First-principles data

double perovskite Ba₂LuNbO₆, neutral oxygen vacancy defect, O-rich by DFT (LDA) => defect formation energy 6.76 eV
tetragonal KAuO (space group I4/mmm, #139) by hybrid DFT (HSE06) => calculated band gap 2.77 eV
gamma-InSe (space group R3m, #160) by HSE06 with spin-orbit coupling => calculated band gap 1.21 eV; vs experiment: band gap = 1.32 eV (rhombohedral, indirect)
Y6Mg6N4Se7Br2F2 (space group C2/m) by DFT (r2SCAN) => volume 19.6 Å³/atom
Ruddlesden-Popper Sr2TiO4 (space group I4/mmm) by hybrid DFT (HSE06) => volume 13.5 Å³/atom; vs experiment: volume = 13.58 Å³/atom (diffraction)
CdBeTe2 (space group P-42c) by r2SCAN+rVV10 => volume 27.9 Å³/atom
orthorhombic K₂CdO₂ (space group Pbcn, #60) by DFT (r2SCAN) => density 3.88 g/cm³, energy above competing phases -22 meV/atom, cohesive energy 2.99 eV/atom
triclinic Ag₁₅MgSiP₁₅N₃₂ (space group P1, #1) by r2SCANh => energy of formation -0.26 eV/atom
orthorhombic Tl₃Ni₂F₇ (space group Cmmm, #65) by r2SCAN+U+rVV10 => net moment 0.00 μB/atom
MnFe4Al (space group Pmma), (001) surface by DFT (r2SCAN) => surface energy 1.55 J/m2
trigonal PbCoMnF₆ (space group P312, #149), (101̄1) surface by DFT (r2SCAN) => surface energy 0.41 J/m2
orthorhombic Ba₂LuZrHO₅ (space group Pmma, #51) by DFT (r2SCAN) => volume 15.2 Å³/atom
trigonal Pt₃AuBi₅Te₃ (space group P3m1, #156) by r2SCAN+D4 => density 11.48 g/cm³, energy above competing phases 26 meV/atom, states at Fermi level 0.39 per eV per atom
cubic Er₆Mg₂₃ (space group Fm3̄m, #225) by DFT (r2SCAN) (remark: 4f moments left out) => net moment 0.00 μB/atom
KZr2O2N (space group P-3m1), (0001) surface by DFT-PBEsol => work function 2.57 eV
rhombohedral K₄YBi₃S₈ (space group R3̄m, #166) by r2SCAN+rVV10 => net moment 0.00 μB/atom